When ordered CuCNSe$_{0.5}$S$_{0.5}$ in #6 (3/3 superlattice) is calculated with PBEsol+D3(BJ) (remark: doubtful: it includes the strain energy of another functional's geometry), the E$_{f}$ is 0.39 eV atom⁻¹. We ran PET-OMAD-S (machine-learned potential) on AgCuZrS$_{3}$ in #63 and found that its E$_{f}$ is -0.85 eV atom⁻¹. We ran PET-OMat-S (machine-learned potential) on Sr$_{2}$Rh in #225 and found that its E$_{f}$ is -0.12 eV atom⁻¹. When CrFeIr$_{2}$ in #10 (2/2 superlattice) is calculated with TM (remark: doubtful: it includes the strain energy of another functional's geometry), the E$_{f}$ is -0.11 eV atom⁻¹. When Cu3Sn in I4/mmm is calculated with RPA@r2SCAN, the E$_{f}$ is -0.02 eV atom⁻¹. As measured, Cu3Sn (ε) has a formation enthalpy of -33 kJ/mol (298 K). We ran PBEsol on Cu$_{4}$Sn$_{2}$BiSb in #187 (2/2 superlattice) and found that its E$_{f}$ is -0.02 eV atom⁻¹. When NaCl-type indium monophosphide is calculated with SOGGA, the E$_{f}$ is -0.02 eV atom⁻¹. As measured, InP (F-43m) has a formation enthalpy of -22.3 kcal/mol (298 K). We ran r²SCAN on HfPd$_{3}$ in #221 and found that its E$_{f}$ is -0.87 eV atom⁻¹. Measurements on HfPd3 (P63/mmc) find a formation enthalpy of -354 kJ/mol. We ran r2SCAN+D3(BJ) on AlTe in Fm-3m and found that its E$_{f}$ is -0.22 eV atom⁻¹. We ran SCAN+rVV10 on ordered Cd$_{0.5}$Hg$_{0.5}$Se in #166 and found that its E$_{f}$ is -0.29 eV atom⁻¹. We ran r²SCAN on Ti$_{2}$MoRu$_{4}$Ag in #123 and found that its E$_{f}$ is -0.24 eV atom⁻¹. When NaAgCdS$_{2}$ in #156 is calculated with TPSS, the E$_{f}$ is -0.59 eV atom⁻¹.